Task: estimate the PBE result for C15 HfMo2.
Answer: ΔHf -0.17 eV/atom
In experiments on it, the formation enthalpy is -19.2 kJ/mol (powder, high-temperature direct synthesis calorimetry).

Task: estimate the PBEsol result for trigonal Ti4Mo2CN (P-3m1, #164) (remark: doubtful: it includes the strain energy of another functional's geometry).
Answer: ΔHf -0.65 eV/atom

Q: What does PBEsol give for Ge2Sc2Te5 (P-3m1) (remark: doubtful: it includes the strain energy of another functional's geometry)?
A: The ΔHf is -0.65 eV/atom.

Task: estimate the PBEsol result for monazite-type BiPO4.
Answer: ΔHf -1.97 eV/atom
When it is measured, the formation enthalpy is -1173 kJ/mol (monoclinic).

Task: estimate the WC result for tetragonal Ti-Mo-Ru compound TiMoRu2 (P4/mmm, #123).
Answer: ΔHf -0.26 eV/atom

Task: estimate the MACE-MPA-0 (machine-learned potential) result for orthorhombic silver antimonide Ag3Sb (Pmm2, #25).
Answer: ΔHf 0.06 eV/atom
As measured, it has a formation enthalpy of 1.13 kJ/mol (powder, EMF of galvanic cells against temperature).

Q: What does PBEsol give for InGa2As3 (I-4m2)?
A: The ΔHf is -0.25 eV/atom.

Q: What does r²SCAN give for tetragonal Ga2AlNBi2 (I-4m2, #119) (remark: doubtful: it includes the strain energy of another functional's geometry)?
A: The ΔHf is 0.28 eV/atom.